At the r2SCAN meta-GGA level, WMoIrPt (Pmmm) shows a density of 18.41 g/cm3, an average nearest-neighbor distance ⟨dNN⟩ of 2.734 Å, a cell length a of 3.859 Å, a unit-cell edge length b of 3.874 Å, a unit cell dimension c of 4.025 Å and an average distance from the Ir site to its 12 nearest neighbors of 2.772 Å.
At the r2SCAN meta-GGA level, Rh₃NiGa₂ (Cmmm) shows a density of 10.66 g/cm3, an average nearest-neighbor distance ⟨dNN⟩ of 2.553 Å, a cell length a of 4.188 Å, a unit-cell edge length b of 12.61 Å, a unit cell dimension c of 2.990 Å and an average distance from the Ni site to its 12 nearest neighbors of 2.697 Å.
According to r2SCAN meta-GGA, HfV₂C₂N (P3m1) has a density of 8.832 g/cm3, an average nearest-neighbor distance ⟨dNN⟩ of 2.124 Å, a cell length a of 3.076 Å, a unit cell dimension c of 7.306 Å and an average distance from the V site to its 6 nearest neighbors of 2.128 Å.
According to r2SCAN meta-GGA, Sr₂Au₃Si (R3̄m) has a density of 9.992 g/cm3, an average nearest-neighbor distance ⟨dNN⟩ of 2.922 Å, a cell length a of 5.888 Å, a unit cell dimension c of 13.19 Å and an average distance from the Si site to its 6 nearest neighbors of 2.779 Å.
According to r²SCAN+D3(BJ), TiSn₂Te₆ (P3̄1m) has a density of 6.307 g/cm3, an average nearest-neighbor distance ⟨dNN⟩ of 2.827 Å, a cell length a of 7.158 Å, a unit cell dimension c of 6.235 Å and an average distance from the Te site to its 3 nearest neighbors of 2.906 Å.
According to r2SCAN meta-GGA, Li₂PdF₃Cl (Amm2) has a density of 3.599 g/cm3, an average nearest-neighbor distance ⟨dNN⟩ of 1.989 Å, a cell length a of 3.059 Å, a unit-cell edge length b of 9.171 Å, a unit cell dimension c of 6.999 Å and an average distance from the Li site to its 6 nearest neighbors of 2.333 Å.
According to r2SCAN meta-GGA, LiAsN2 (I-42d) has a density of 4.205 g/cm3, an average nearest-neighbor distance ⟨dNN⟩ of 1.867 Å, a cell length a of 4.703 Å, a unit cell dimension c of 7.847 Å and an average distance from the As site to its 4 nearest neighbors of 1.794 Å.
At the r2SCAN meta-GGA level, V2Fe (Fmmm) (remark: doubtful) shows a density of 6.974 g/cm3, an average nearest-neighbor distance ⟨dNN⟩ of 2.495 Å, a cell length a of 2.963 Å, a unit-cell edge length b of 4.144 Å, a unit cell dimension c of 12.23 Å and an average distance from the Fe site to its 12 nearest neighbors of 2.642 Å.
According to GGA-PBEsol, BaSr₃Li₃AgAs₄ (Cm) has a density of 4.768 g/cm3, an average nearest-neighbor distance ⟨dNN⟩ of 2.808 Å, a cell length a of 18.26 Å, a unit-cell edge length b of 4.495 Å, a unit cell dimension c of 7.767 Å and a β (conventional cell) of 115.1 °.
According to r2SCAN meta-GGA, SnZnO2 (I41/amd) has a density of 6.715 g/cm3, a cell length a of 4.865 Å, a unit cell dimension c of 9.032 Å and an average distance from the Sn site to its 6 nearest neighbors of 2.489 Å.
According to r2SCAN meta-GGA, MoIrNiZn (I4̄m2) has a density of 12.83 g/cm3, an average nearest-neighbor distance ⟨dNN⟩ of 2.649 Å, a cell length a of 3.805 Å, a unit cell dimension c of 7.372 Å and an average distance from the Mo site to its 12 nearest neighbors of 2.663 Å.
At the GGA-PBEsol level, HfPtZnCu (I4̄m2) shows a density of 13.78 g/cm3, an average nearest-neighbor distance ⟨dNN⟩ of 2.761 Å, a cell length a of 3.976 Å, a unit cell dimension c of 7.662 Å and an average distance from the Zn site to its 12 nearest neighbors of 2.778 Å.
At the r2SCAN meta-GGA level, Hf₂RhAl₃ (R3̄m) shows a density of 8.992 g/cm3, an average nearest-neighbor distance ⟨dNN⟩ of 2.719 Å, a cell length a of 5.252 Å, a unit cell dimension c of 12.54 Å and an average distance from the Rh site to its 6 nearest neighbors of 2.582 Å.
According to HSE06 hybrid DFT, Mg₅CdTe₃Se₃ (Pmm2) has a density of 4.991 g/cm3, an average nearest-neighbor distance ⟨dNN⟩ of 2.805 Å, a cell length a of 4.048 Å, a unit-cell edge length b of 5.753 Å, a unit cell dimension c of 12.19 Å and an average distance from Te to its 6 nearest neighbors of 2.934 Å.
According to r2SCAN meta-GGA, VIr5 (Cmmm) has a density of 20.07 g/cm3, an average nearest-neighbor distance ⟨dNN⟩ of 2.663 Å, a cell length a of 3.821 Å, a unit-cell edge length b of 11.43 Å, a unit cell dimension c of 3.834 Å and an average distance from the V site to its 12 nearest neighbors of 2.682 Å.
At the GGA-PBEsol level, Au₅Ni (P4/mmm) shows a density of 18.19 g/cm3, an average nearest-neighbor distance ⟨dNN⟩ of 2.750 Å, a cell length a of 2.889 Å, a unit cell dimension c of 11.42 Å and an average distance from the Au site to its 12 nearest neighbors of 2.850 Å.
At the r2SCAN meta-GGA level, Ga₈P₄As₃Sb (P3m1) shows a density of 4.813 g/cm3, an average nearest-neighbor distance ⟨dNN⟩ of 2.404 Å, a cell length a of 3.958 Å, a unit cell dimension c of 26.15 Å and an average distance from the Ga site to its 4 nearest neighbors of 2.435 Å.
At the r2SCAN meta-GGA level, B₂PSb (R3m) shows a density of 4.888 g/cm3, an average nearest-neighbor distance ⟨dNN⟩ of 2.034 Å, a cell length a of 3.468 Å, a unit cell dimension c of 17.06 Å and an average distance from the B site to its 4 nearest neighbors of 2.129 Å.
At the r2SCAN meta-GGA level, A15 Mo3Sn (Pm-3n) (-2% biaxial strain in the (001) plane) shows a density of 10.50 g/cm3, an average nearest-neighbor distance ⟨dNN⟩ of 2.584 Å, a shortest Mo–neighbor distance in the first coordination shell of 2.480 Å, a longest center-to-vertex distance in the Mo coordination polyhedron of 3.133 Å and a strain along the (001) plane normal of 1.352 %.
At the r2SCAN meta-GGA level, ZnCdHgAsI3 (Pm) shows a density of 5.410 g/cm3, an average nearest-neighbor distance ⟨dNN⟩ of 2.600 Å, a cell length a of 7.407 Å, a unit-cell edge length b of 4.546 Å, a unit cell dimension c of 7.603 Å and a β (conventional cell) of 90.40 °.
At the r2SCAN meta-GGA level, Ga₃BN₄ (P6₃mc) shows a density of 5.825 g/cm3, an average nearest-neighbor distance ⟨dNN⟩ of 1.720 Å, a cell length a of 6.059 Å, a unit cell dimension c of 4.950 Å, an average distance from Ga to its 4 nearest neighbors of 1.944 Å and an average distance from B to its 4 nearest neighbors of 1.621 Å.
At the r2SCAN meta-GGA level, Ca₄Co₄BCSi₂ (C2/m) shows a density of 3.805 g/cm3, an average nearest-neighbor distance ⟨dNN⟩ of 2.121 Å, a cell length a of 7.132 Å, a unit-cell edge length b of 8.961 Å, a unit cell dimension c of 7.126 Å and a β (conventional cell) of 114.4 °.
At the r2SCAN meta-GGA level, GeSn₂SiO₈ (Cmm2) shows a density of 6.285 g/cm3, an average nearest-neighbor distance ⟨dNN⟩ of 1.870 Å, a cell length a of 6.393 Å, a unit-cell edge length b of 6.411 Å, a unit cell dimension c of 6.010 Å and an average distance from the Ge site to its 6 nearest neighbors of 1.914 Å.
At the r2SCAN meta-GGA level, Li2TlBiI4Br2 (P1) shows a density of 4.755 g/cm3, an average nearest-neighbor distance ⟨dNN⟩ of 2.906 Å, a cell length a of 7.375 Å, a unit-cell edge length b of 7.383 Å, a unit cell dimension c of 9.017 Å and an average distance from the Li site to its 6 nearest neighbors of 2.963 Å.
According to r2SCAN meta-GGA, Sr₂Ca₂Mg₂AsP₃ (Cm) has a density of 3.101 g/cm3, an average nearest-neighbor distance ⟨dNN⟩ of 2.764 Å, a cell length a of 16.79 Å, a unit-cell edge length b of 4.304 Å, a unit cell dimension c of 6.994 Å and a β (conventional cell) of 90.12 °.
At the GGA-PBEsol level, Ce2Zn2Al4SiGe (Amm2) shows a density of 5.611 g/cm3, an average nearest-neighbor distance ⟨dNN⟩ of 2.575 Å, a cell length a of 5.809 Å, a unit-cell edge length b of 5.806 Å, a unit cell dimension c of 10.88 Å and an average distance from the Ce site to its 16 nearest neighbors of 3.275 Å.
Measurements on Li2CdSnSe4 (orthorhombic) find a density of 4.511 g/cm³ (calculated from X-ray cell). At the r2SCAN meta-GGA level, Li₂CdSnSe₄ (I4̄2m) shows a density of 4.456 g/cm3, an average nearest-neighbor distance ⟨dNN⟩ of 2.553 Å, a cell length a of 5.927 Å, a unit cell dimension c of 11.90 Å and an average distance from the Li site to its 4 nearest neighbors of 2.535 Å.
At the r2SCAN meta-GGA level, CuAuAgIn₂ (P3m1) shows a density of 10.19 g/cm3, an average nearest-neighbor distance ⟨dNN⟩ of 2.715 Å, a cell length a of 4.493 Å, a unit cell dimension c of 5.576 Å and an average distance from the Cu site to its 11 nearest neighbors of 2.832 Å.
At the GGA-PBEsol level, Yb₂ScInO (P4/mmm) shows a density of 8.844 g/cm3 and an average nearest-neighbor distance ⟨dNN⟩ of 2.477 Å.
Experiment gives Li3N (P63/mmc) a = 3.552, c = 6.31 Å (experimental value quoted from Beister et al. 1988). Experiment gives Li3N (P6/mmm) a density of 1.27 g/cm³. At the HSE06 hybrid DFT level, beta-trilithium nitride shows a density of 1.739 g/cm3, an average nearest-neighbor distance ⟨dNN⟩ of 2.037 Å, a cell length a of 3.506 Å, a unit cell dimension c of 6.248 Å and an average distance from N to its 11 nearest neighbors of 2.175 Å.
According to r2SCAN meta-GGA, WAu (Cmme) has a density of 19.00 g/cm3, an average nearest-neighbor distance ⟨dNN⟩ of 2.731 Å, a cell length a of 3.263 Å, a unit cell dimension c of 9.154 Å and an average distance from the W site to its 12 nearest neighbors of 2.889 Å.
According to r2SCAN meta-GGA, half-Heusler ZrNiGe (F4̄3m) (+1.5% biaxial strain in the (001) plane) has a density of 7.215 g/cm3, an average nearest-neighbor distance ⟨dNN⟩ of 2.553 Å, a shortest Ni–neighbor distance in the first coordination shell of 2.553 Å, a longest center-to-vertex distance in the Ni coordination polyhedron of 2.553 Å and a strain along the (001) plane normal of -0.961 %.